Simulation summary

Cs2AgSbF6 [Fm-3m] by PBEsol+D3(BJ) → computed lowest direct bandgap 3.005 eV
Cd2Pb8Se3STe6 [Pm] by SCAN0 (remark: doubtful: the cells may differ in a second way, such as a distortion that only some of them made, so their differences needn't come from the stated change) → computed lowest direct bandgap 2.070 eV
hexagonal lithium antimonide [P6_3/mmc], +3.6% biaxial strain in (0001), no Poisson relaxation by rSCAN → computed lowest direct bandgap 2.125 eV [expt.: Li3Sb (Fm-3m): smallest direct gap 3.1 eV (film, optical)]
ordered Ba0.75Ca0.25S [P4/mmm], in the Ba3CaSe4 lattice by DFT-HSE06 → computed lowest direct bandgap 3.242 eV, Voigt–Reuss–Hill shear modulus 21.29 GPa, Young's modulus (Voigt–Reuss–Hill average) 50.53 GPa, elastic stiffness c11 56.64 GPa, elastic stiffness c12 13.11 GPa, elastic stiffness c13 13.07 GPa
Bi4STe5 [Cm], +1.5% shear strain between [010] and [001] by DFT (LDA) → computed lowest direct bandgap 0.412 eV
Be2Si2BiAs3 [C2] by DFT-HSE06 → computed lowest direct bandgap 1.263 eV, median energy of optical transitions 4.840 eV
orthorhombic beryllium silicon nitride [Pna2_1], under biaxial strain of +0.75% in the (001) plane by DFT-HSE06 → computed lowest direct bandgap 6.708 eV, directionally averaged hole effective mass (harmonic mean) 0.709 m₀, strain energy per atom 1.672 meV/atom, mean in-plane stress σ∥ (positive = tensile) 4.471 GPa
CdSe [R3m] by B3LYP → computed lowest direct bandgap 1.730 eV [expt.: CdSe (P63mc): band gap 1.74 eV (300 K)]